Simulation summary

VOCl (Pmmn) (-2.4% biaxial strain in the (001) plane, other dimensions held) was studied in LAK, where its net spin moment equals 0.67 μB per atom.
Within GGA-PBEsol, RuZrSr2O6 (I4/m, tetragonal) (under biaxial strain of -3% in the (001) plane) is found to have a net spin moment of 0.20 μB per atom.
FeBaO3 (Pm-3m, cubic) (using the SrFeO3 cell parameters) was studied in GGA-PBEsol, where its net spin moment equals 0.69 μB per atom. As measured, unstrained FeBaO3 (cubic perovskite, Pm-3m) has a saturation moment per atom of 0.7 μB (powder, in a saturating field, magnetisation).
ZrV3O8 (C2/m) (-2% uniaxial strain along [010]) was studied in GGA-PBEsol, where its net spin moment equals 0.25 μB per atom.
rutile CrO2 (P42/mnm) (started as rutile) was studied in GGA-PBEsol, where its net spin moment equals 0.67 μB per atom. As measured, CrO2 (P42/mnm) has a saturation moment per atom of 0.69 μB (low-temperature saturation value).
V2SSe3 (P3m1, trigonal) (+2% biaxial strain in (0001), no Poisson relaxation) was studied in GGA-PBE, where its net spin moment equals 0.28 μB per atom.
Within GGA-PBE, Sr3Fe2O5I2 (I4/mmm) is found to have a net spin moment of 0.70 μB per atom.
Within GGA-PBEsol, TiWHf2O8 (Pm, monoclinic) (under biaxial strain of -1.6% in the (001) plane) is found to have a net spin moment of 0.00 μB per atom.
Within PW91, CrZrSb2 (P-3m1, trigonal) (remark: not the ground state) is found to have a net spin moment of 0.82 μB per atom.
TaMnBa2O6 (P4/mmm, tetragonal) was studied in revPBE, where its net spin moment equals 0.40 μB per atom.
Within GGA-PBE, Ni9Fe2Mn (P4/mmm, tetragonal) (under biaxial strain of +1.5% in the (110) plane) is found to have a net spin moment of 1.19 μB per atom.
Within r2SCAN meta-GGA, PbVO3 (P4mm) (spins alternating (001) planes) is found to have a net spin moment of 0.00 μB per atom.
Within GGA-PBE, a sheet of V2Se3Te (-2.4% biaxial strain in its plane) is found to have a net spin moment of 0.33 μB per atom.
Within GGA-PBEsol, Cu4LaCe (F-43m, cubic) is found to have a net spin moment of 0.15 μB per atom.
Within GGA-PBEsol, PtCoFe2 (P4mm, tetragonal) is found to have a net spin moment of 1.86 μB per atom.
FeCo2CSn (P4/mmm, tetragonal) ([001], [110] shear strain component = +3.38%) was studied in GGA-PBE, where its net spin moment equals 0.48 μB per atom.
Within GGA-PBE, Na5NiSO2 (P4/mmm) is found to have a net spin moment of 0.11 μB per atom.
Within GGA-PBEsol, MnNaH3 (Pm-3m, cubic) (remark: not the ground state) is found to have a net spin moment of 0.00 μB per atom.
Within GGA-PBEsol, Mn3FeNi12 (P4/mmm) (+4.5% biaxial strain in the (001) plane) is found to have a net spin moment of 1.16 μB per atom.
MnBiS3 (C2/m, monoclinic) (+2.25% biaxial strain in (010), no Poisson relaxation) was studied in r2SCAN+rVV10, where its net spin moment equals 0.00 μB per atom.
Within GGA-PBE, NiRhCo2P2 (P-62m, hexagonal) is found to have a net spin moment of 0.14 μB per atom.
Within r2SCAN meta-GGA, a freestanding sheet of VS2 (+1.2% in-plane biaxial strain) (remark: doubtful) is found to have a net spin moment of 0.27 μB per atom.
Within GGA-PBE, Cd2CuMn (P4/mmm, tetragonal) (under biaxial strain of -2.4% in the (001) plane) is found to have a net spin moment of 0.94 μB per atom.
Within GGA-PBEsol, Fe14CoNi (Cmmm) is found to have a net spin moment of 2.19 μB per atom.
MnS2 (Fd-3m) was studied in GGA-PBEsol, where its net spin moment equals 0.94 μB per atom.
Within SCAN, Ni2CaO4 (I41/a, tetragonal) (under biaxial strain of +3.6% in the (001) plane) is found to have a net spin moment of 0.29 μB per atom.
Os4EuSb12 (Im-3, cubic) (+3% [111] uniaxial strain, lateral dimensions fixed) was studied in GGA-PBE, where its net spin moment equals 0.36 μB per atom. When unstrained Os4EuSb12 (filled skutterudite, Im-3) is measured, the saturation moment per atom is 0.353 μB (single crystal, printed per Eu).
Within GGA-PBEsol, LaCeCu2Sn2 (P-6m2) is found to have a net spin moment of 0.12 μB per atom.
Within DFT-LDA, CoFeB2 (P21/m, monoclinic) (+2% [100] uniaxial strain) is found to have a net spin moment of 0.27 μB per atom.
Within GGA-PBE, AlCuNiCo (P4mm, tetragonal) is found to have a net spin moment of 0.42 μB per atom.
Within GGA-PBE, cubic perovskite CrPbO3 (Pm-3m, cubic) (using the PbTiO3 cell parameters) is found to have a net spin moment of 0.40 μB per atom.
Within GGA-PBEsol, Co2NiPt (P4mm, tetragonal) is found to have a net spin moment of 1.13 μB per atom.